Calculated properties

Ge3Si3N8 [C2], +2.4% biaxial strain in the (010) plane by LDA → calculated minimum direct band gap 2.539 eV
spinel In2ZnO4 [Fd-3m] by MACE-MPA-0 (machine-learned potential) → cell volume per atom 13 Å3/atom
CdHgSSe [P3m1], +1.5% uniaxial strain along [11-20], other dimensions held by LDA → calculated energy band gap 0.0 eV
HfTi3O8 [#8], (001) biaxial strain, ε = -3.6% by WC (remark: doubtful) → hole effective mass (harmonic mean over directions) 3.485 m0
ZrCr4In8 [#42] by PBE → length of lattice vector a 5.945 Å, lattice parameter b 13.55 Å, c lattice constant 13.57 Å
ZrO2 [#137], +2% uniaxial strain parallel to [100] by PBEsol → c lattice constant 5.169 Å, theoretical density 6.103 g/cc, average nearest-neighbor distance 2.076 Å, shortest O–X distance (X in the first shell) 2.066 Å, maximum first-shell bond length around oxygen 2.096 Å, average lateral strain -0.641 %; vs measured: unstrained ZrO2 (tetragonal, P42/nmc): a = 3.598, c = 5.152 Å, density 6.1 g/cm³ (theoretical density)
MgSiP2 [#156] by HSE06 → calculated minimum direct band gap 0.391 eV; vs measured: MgSiP2 (chalcopyrite, I-42d): band gap 2.34 eV (UV-vis-NIR transmittance)
YSc2N3 [#12], -1.5% uniaxial strain parallel to [010] by PBE → electronic density of states near the Fermi level (within about 0.4 eV) 0.040 states/eV per atom
Sb2Te3 [#166], (0001) biaxial strain, ε = -1.5% by PBE+D3(BJ) (remark: without LO-TO splitting) → top zone-centre optical mode 172 1/cm; vs measured: unstrained Sb2Te3 (rhombohedral, R-3m): highest zone-centre phonon 165 cm⁻¹ (Raman spectroscopy)
PdS [P63/mmc] by MACE-MPA-0 (machine-learned potential) → cell volume per atom 17 Å3/atom; vs measured: PdS (P42/m): volume 17.08 Å³/atom (diffraction)
Ti3CN2 [Cmcm] by PET-OMat-S (machine-learned potential) → cell volume per atom 10 Å3/atom
ZrOHCl [#25] by LDA → electronic density of states near the Fermi level (within about 0.2 eV) 0.612 states/eV per atom, average band velocity magnitude at EF 2.212 10⁵ m/s
Hf3SnSe8 [#164], (0001)-plane biaxial strain: +1.6%, cell clamped out of plane by PBE+D3(BJ) → average nearest-neighbor distance 2.693 Å, shortest Se–X distance (X in the first shell) 2.685 Å, maximum first-shell bond length around selenium 2.749 Å
Sn [#225], uniaxially strained by +2.4% along [111], zero transverse strain by RPBE+SOC → electronic density of states near the Fermi level (within about 0.2 eV) 0.544 states/eV per atom, average band velocity magnitude at EF 14.58 10⁵ m/s
TaWMo2 [#10] by SevenNet-l3i5 (machine-learned potential) → cell volume per atom 16 Å3/atom
TiSiO4 [P2/c], at 8 GPa by PBE (remark: doubtful) → hole effective mass (harmonic mean over directions) 1.606 m0